Simulation summary

crystal & symmetry & case & observed & method & remark & result \\
\hline
TaW5Mo2 & Pm & +1% biaxial strain in the (010) plane & - & rev-vdW-DF2 & - & average DOS within approximately ±0.2 eV of the Fermi level 0.441 states/eV per atom \\
Pb2HfNbO6 & R3m & - & - & vdW-DF-cx & - & average DOS within approximately ±0.2 eV of the Fermi level 0.404 states/eV per atom \\
MgZn2O3 & P3m1 & -3% uniaxial strain along [1-100], other dimensions held & - & PBEsol & - & mean NN distance 1.952 Å; min. Mg–1NN distance 1.940 Å; distance from Mg to its farthest first-shell neighbor 1.965 Å \\
DyNbS4 & I-4m2 & at 2 GPa & - & PBEsol & - & ΔV/V_0 -4.339 % \\
ordered Sc0.5In0.5N & Pmn2_1 & +1.6% uniaxial strain along [001] & - & r²SCAN+D3(BJ) & - & lowest zone-center optical phonon frequency (negative if imaginary) 96.55 cm⁻¹; mean high-frequency relative permittivity 6.346; orientationally averaged refractive index in the long-wavelength limit 2.519 \\
α-Ti & P63/mmc & at 16 GPa & Ti (P63/mmc) at ambient pressure: volume 17.66 Å³/atom (diffraction) & PBEsol & - & average volume per atom 15 Å³/atom \\
PbVCSn & P3m1 & - & - & PBE & - & net magnetic moment μ 0.4 μB per atom \\
SrYbMg4Bi4 & C2/m & - & - & PBEsol & - & electron effective mass 0.03 m_0 \\
LaTaO4 & P-4m2 & on the lattice of LuTaO4 & - & PBEsol & - & harmonic mean of the directional hole effective masses 1.081 m_0 \\
TiVO3 & R3c & at 5 GPa & - & PBEsol & - & net magnetic moment μ 0.3 μB per atom \\
HP3-SiS2 & - & -4.5% uniaxial strain along [100] & - & LDA & - & lowest zone-center optical phonon frequency (negative if imaginary) 119.2 cm⁻¹ \\
La2PbSnO6 & R-3 & +2% biaxial strain in the (0001) plane & - & LDA & - & average volume per atom 16 Å³/atom \\
hexagonal diamond (C) & - & - & C (Fd-3m): smallest direct gap 7.3 eV (ultraviolet reflectance with Kramers-Kronig analysis) & GW (G0W0 from LDA) & - & calculated min. direct gap 6.698 eV \\
ordered In0.5Al0.5N & P3m1 & +2.25% uniaxial strain along [1-100] & - & PBEsol & doubtful & static k value 11 \\
TaW3Si8 & C2/m & - & - & PBE & - & formation energy from the elements -0.4 eV/atom \\
CaHfCd2Sn4 & P4/mmm & - & - & rev-vdW-DF2 & - & bulk modulus B 52 GPa \\
CdO & F-43m & +1.5% biaxial strain in the (001) plane & unstrained CdO (rocksalt, Fm-3m): highest zone-centre phonon 262 cm⁻¹ (infrared measurements) & PBEsol & without LO-TO splitting & ω_max(Γ) 343 cm⁻¹ \\
ordered Ge1.5Si1.5N4 & C2 & +0.75% biaxial strain in the (010) plane & - & PBE & - & calculated VBM–CBM gap 2.6 eV \\
ordered ThNBr0.5Cl0.5 & P2_1/m & +3% biaxial strain in the (001) plane & - & r2SCAN & - & strain energy 13.87 meV/atom; mean in-plane stress σ_∥ (positive = tensile) 3.377 GPa \\
Li2CdSiO4 & C2/m & - & - & PBE & - & harmonic mean of the directional hole effective masses 1.296 m_0 \\
CoPd3Si4 & Pm & on the lattice of CoNi3Si4 & - & PBE & - & average DOS within approximately ±0.2 eV of the Fermi level 0.234 states/eV per atom \\
Sn5Cu3O8 & P4mm & -0.75% biaxial strain in the (001) plane & - & rev-vdW-DF2 & - & average volume per atom 16 Å³/atom \\
Sn3S2Se4 & - & sheet, +0.8% biaxial strain in its plane & - & PBEsol & doubtful & ionization energy 6.0 eV \\
Sn4S3Se & Cmmm & +2.25% biaxial strain in the (001) plane & - & LDA & - & strain energy 8.550 meV/atom; mean in-plane stress σ_∥ (positive = tensile) 2.487 GPa \\